First-principles data

GGA-PBEsol predicts that layered hexagonal AlN alloyed with Y (16.7% of the cation sublattice), flat layers imposed (epitaxial constraint: wurtzite-phase (0001), biaxial strain +1%, single quasirandom configuration, Al40Y8N48) (remark: not checked against measurements) has a unit-cell dimension a of 3.263 Å and a lattice constant c of 4.567 Å.
r2SCAN meta-GGA predicts that Pt7Cu (space group Fm-3m, no. 225) has a length of lattice vector a of 7.8084 Å. Experimentally, it has a = 7.789 Å (kitagohaite, Ca7Ge type, powder XRD).
r²SCAN+rVV10 predicts that Zn-doped rutile TiO2 with 2 Zn replacing Ti and 2 O vacancies per 8 formula units (most stable configuration found, cell and ions fully relaxed, P1 symmetry, ideal rutile axes (a ≤ b)) (remark: not checked against measurements; the rutile cell is probably only metastable) has a length of lattice vector a of 4.577 Å, a unit-cell dimension b of 4.636 Å, a lattice parameter c of 3.022 Å, a V per formula unit of 32.04 Å3 and a maximum deviation of the cell angles from 90° of 1.1 °.
r2SCAN meta-GGA gives half-Heusler NiZnSb a length of lattice vector a of 5.882 Å.
r²SCAN+rVV10 gives B1-structure Al0.83Sc0.17N with O at an anion-site fraction of 6.25% and charge-compensating cation vacancies at a cation-site fraction of 2.08% (zero stress, one Al39Sc8N45O3 special quasirandom structure (SQS)) (remark: not checked against measurements) a unit-cell dimension a of 4.124 Å.
RPBE predicts that Heusler LiPd2Ge (space group Fm-3m) (remark: the lattice has imaginary phonons at 295 K in one or more functionals) has a length of lattice vector a of 6.138 Å. Experiment gives it a = 6.008 Å (Heusler L21, 300 K, powder XRD).
DFT-LDA predicts that Ga0.75Sc0.25N in the NaCl (B1) structure containing 8.33% boron on the metal sites (zero stress, one Ga32Sc12B4N48 special quasirandom structure (SQS)) (remark: not checked against measurements) has a unit-cell dimension a of 4.307 Å.
r2SCAN meta-GGA gives YRhGe (space group Pnma, no. 62) (short axis b, intermediate axis a, long axis c) a length of lattice vector a of 6.933 Å, a unit cell dimension b of 4.295 Å and a lattice parameter c of 7.540 Å.
r2SCAN meta-GGA gives layered hexagonal GaN alloyed with Sc (16.7% of the cation sublattice), flat layers imposed (epitaxial constraint: wurtzite-phase (0001), biaxial strain -3%, single quasirandom configuration, Ga40Sc8N48) (remark: not checked against measurements) a unit-cell dimension a of 3.145 Å and a lattice constant c of 5.823 Å.
GGA-PBEsol gives rock salt GaN with Ca on 33.3% of the cation sites and Ta on 16.7% of the cation sites (stress-free, one quasi-random Ga24Ca16Ta8N48 cell) (remark: not checked against measurements) a unit-cell dimension a of 4.555 Å.
DFT-LDA predicts that polar orthorhombic (Pca21) HfO2 with Ba on 6.25% of the cation sites and Mo on 6.25% of the cation sites (stress-free, one quasi-random Hf28Ba2Mo2O64 cell) (remark: not checked against measurements) has a unit-cell dimension a of 5.210 Å, a cell length b of 5.035 Å and a lattice constant c of 5.055 Å.
r2SCAN meta-GGA predicts that Pt3Sb2 (space group Ibam, no. 72) (lattice parameters ordered b > a > c) has a length of lattice vector a of 6.546 Å, a unit cell dimension b of 11.012 Å and a lattice parameter c of 5.357 Å.
GGA-PBEsol predicts that polar orthorhombic (Pca21) Hf0.75Zr0.25O2 with Al on 12.5% of the cation sites and compensating vacancies on 3.12% of the O sites (stress-free, one quasi-random Hf21Zr7Al4O62 cell) (remark: not checked against measurements) has a unit-cell dimension a of 5.251 Å, a cell length b of 4.983 Å and a lattice constant c of 5.034 Å.
RPBE predicts that nickel monoaluminide (NiAl) (space group Pm-3m, no. 221) (hydrostatic pressure fixed at 4 GPa) has a length of lattice vector a of 2.891 Å. Experiment gives NiAl (β, CsCl type, Pm-3m) at ambient pressure a = 2.89 Å (298 K).
r²SCAN+rVV10 gives perovskite SrHfO3 with 1 Mg_Hf and 2 Nb_Hf substitutions in 8 formula units (stress-free P-1 structure, most stable ordering found, pseudocubic frame with a ≤ b ≤ c) (remark: not checked against measurements) a length of lattice vector a of 4.040 Å, a unit-cell dimension b of 4.041 Å, a lattice parameter c of 4.048 Å, a V per formula unit of 66.10 Å3, a mean octahedron–anion–octahedron bond angle of 159.9 ° and a maximum deviation of the cell angles from 90° of 0.1 °.
r²SCAN+rVV10 predicts that wurtzite Al0.67Sc0.33N with 4.17% Ti on the cation sublattice and 4.17% C on the anion sublattice (zero stress, one Al30Sc16Ti2C2N46 special quasirandom structure (SQS)) (remark: not checked against measurements) has a unit-cell dimension a of 3.284 Å and a lattice constant c of 4.965 Å.
DFT-LDA gives a MgO/BeO superlattice (rock salt, (001) orientation) (2 and 1 cation planes in turn, stress-free, space group Cmc21, pseudocubic axes a ≤ b) (remark: not checked against measurements; the rock-salt cell is probably only metastable; functionals give different forms of the rock-salt cell; functionals give different space groups) a length of lattice vector a of 4.241 Å, a unit-cell dimension b of 4.266 Å, a lattice parameter c of 3.796 Å and a V per formula unit of 17.17 Å3.
r2SCAN meta-GGA predicts that antiperovskite Ti3AlN (remark: the lattice has imaginary phonons at 295 K in one or more functionals) has a length of lattice vector a of 4.112 Å. Measurements on it find a = 4.11 Å (cubic antiperovskite).
r²SCAN+rVV10 gives Ba-substituted perovskite SrTiO3 (1 Ba on Sr sites per 4 formula units) ((001) film at -3% biaxial strain, space group Cmm2, pseudocubic axes a ≤ b) (remark: not checked against measurements; for one orientation of the dopants) a length of lattice vector a of 3.806 Å, a unit-cell dimension b of 3.806 Å, a lattice parameter c of 4.082 Å, a V per formula unit of 59.14 Å3 and a mean octahedron–anion–octahedron bond angle of 170.7 °.
GGA-PBEsol gives the polar Pca2₁ phase of Hf0.5Zr0.5O2 with 6.25 cat.% Sc and compensating vacancies on 1.56% of O sites ((111) film, in-plane biaxial strain +3%, a single quasi-random Hf15Zr15Sc2O63 configuration) (remark: not checked against measurements) a unit-cell dimension a of 5.296 Å, a cell length b of 5.094 Å and a lattice constant c of 5.115 Å.
r²SCAN+rVV10 gives wurtzite AlN with Zn on 16.7% of the cation sites and Si on 16.7% of the cation sites ((0001) film at -3% biaxial strain, one quasi-random Al32Zn8Si8N48 cell) (remark: not checked against measurements) a unit-cell dimension a of 3.005 Å and a lattice constant c of 5.078 Å.
GGA-PBEsol gives rutile TiO2 ((100) film clamped to the lattice of SnO2, space group Pnn2, the ideal rutile cell's axes) (remark: not checked against measurements) a length of lattice vector a of 4.349 Å, a unit-cell dimension b of 4.769 Å, a lattice parameter c of 3.211 Å and a V per formula unit of 33.30 Å3.
r²SCAN+rVV10 gives h-BN-like Al0.67Sc0.33N with 18.8% Ge and 6.25% compensating vacancies on the cation sublattice, constrained to be planar (zero stress, one Al20Sc16Ge9N48 special quasirandom structure (SQS)) (remark: not checked against measurements) a unit-cell dimension a of 3.440 Å and a lattice constant c of 4.340 Å.
GGA-PBEsol predicts that indium gallium zinc oxide (ZnInGaO4) (space group R3m, no. 160) (assuming an ordered atomic arrangement) has a length of lattice vector a of 3.317 Å and a lattice parameter c of 25.791 Å.
r2SCAN meta-GGA gives zincblende GaN with 12.5% Ti and 4.17% charge-compensating vacancies on the cation sublattice (zero stress, one Ga40Ti6N48 special quasirandom structure (SQS)) (remark: not checked against measurements) a unit-cell dimension a of 4.514 Å.
RPBE predicts that fluorite-type PtAl2 (space group Fm-3m) has a length of lattice vector a of 5.981 Å. Measurements on it find a = 5.923 Å (polycrystal, XRD).
r2SCAN meta-GGA predicts that wurtzite Al0.75Sc0.25N with 4.17% Ca on the cation sublattice and 4.17% O on the anion sublattice (zero stress, one Al34Sc12Ca2N46O2 special quasirandom structure (SQS)) (remark: not checked against measurements) has a unit-cell dimension a of 3.250 Å and a lattice constant c of 5.024 Å.
HSE06 hybrid DFT gives polar orthorhombic (Pca21) ZrO2 with Mg on 3.12% of the cation sites and W on 3.12% of the cation sites (stress-free, one quasi-random Zr30MgWO64 cell) (remark: not checked against measurements) a unit-cell dimension a of 5.268 Å, a cell length b of 5.048 Å and a lattice constant c of 5.078 Å.
GGA-PBEsol gives rock-salt GaN co-doped with 12.5 at.% Zn and 12.5 at.% Zr (cation basis) (zero stress, one Ga36Zn6Zr6N48 special quasirandom structure (SQS)) (remark: not checked against measurements) a unit-cell dimension a of 4.294 Å.